First-principles data

formula, space group, system, method, remark, result, measured
MnNiP, "P-62m, hexagonal", "P-site As (AsP) (next to 6 Mn and 3 Ni), sublattice concentration 1/9", GGA-PBEsol, -, substitution energy 1.10 eV, -
KAgIn2S4, "I-4, tetragonal", "S-site Cl (ClS), doped with 25% chlorine", GGA-PBE, -, lattice constant c 8.364 Å; mean distance from the doped site to its 3 nearest neighbours 2.960 Å; change in volume per atom -5.125 %, -
TaW2(001) surface, "Fmmm, orthorhombic", t_film = 13.5 Å, rev-vdW-DF2, -, density of states within about 0.2 eV of the Fermi level 0.607 states/eV per atom, -
GeCrTe3, -, two-dimensional structure, GGA-PBEsol, -, formation energy -0.09 eV per atom, -
CdCuGe, "Ima2, orthorhombic", -, PET-MAD-S 1.6 (machine-learned potential), -, lowest optical phonon at the zone centre (negative if imaginary) 70.43 cm⁻¹, -
Pt2CoNiGa3Al3, "Pm, monoclinic", -, r²SCAN, doubtful: it includes the strain energy of another functional's geometry, energy of mixing from Pt2Ni2Ga3Al3 and Pt2Co2Ga3Al3 in the Pm structure -4.601 meV/atom, -
GaSbTe3, "R3m, rhombohedral", "two-dimensional structure, N = 2 layers", LDA, doubtful, density of states within about 0.2 eV of the Fermi level 0.310 states/eV per atom, -
W2Mo, Fmmm, "(010) surface, 9.0 Å film", GGA-PBE, -, work function 4.77 eV, -
Ti2CN(11-20) surface, "R-3m, rhombohedral", t_film = 6.0 Å, GGA-PBEsol, -, density of states within about 0.2 eV of the Fermi level 0.558 states/eV per atom, -
spinel magnesium chromite, -, "neutral Mg antisite on the Cr site (MgCr), pure-element reservoirs, 28-atom supercell", r²SCAN, not the ground state, formation energy -0.34 eV, -
chalcopyrite copper aluminum diselenide, "I-42d, tetragonal", "neutral Al antisite on the Cu site (AlCu), pure-element reservoirs, 32-atom supercell", r²SCAN, doubtful: it includes the strain energy of another functional's geometry, formation energy 2.65 eV, -
Ni3Al2Sb2, Cm, -, GGA-PBE, -, lowest optical phonon at the zone centre (negative if imaginary) 106.8 cm⁻¹, -
cadmium chloride, "R-3m, rhombohedral", "two-dimensional structure, N = 2 layers", r²SCAN+rVV10, -, cleavage energy 0.21 J/m², -
MnPTe3, -, "Be substituting for P in a sheet, 1 in 6", GGA-PBEsol, doubtful, work function 4.40 eV, -
hexagonal WO3, P6/mmm, "(11-20) surface, 12.3 Å film", GGA-PBEsol, -, theoretical band gap 0.67 eV, "WO3 (P6/mmm): band gap 2.81 eV (nanostructure, UV-vis diffuse reflectance)"
Ni2Cu5(001) surface, "C2/m, monoclinic", t_film = 14.9 Å, LDA, -, work function 5.01 eV, -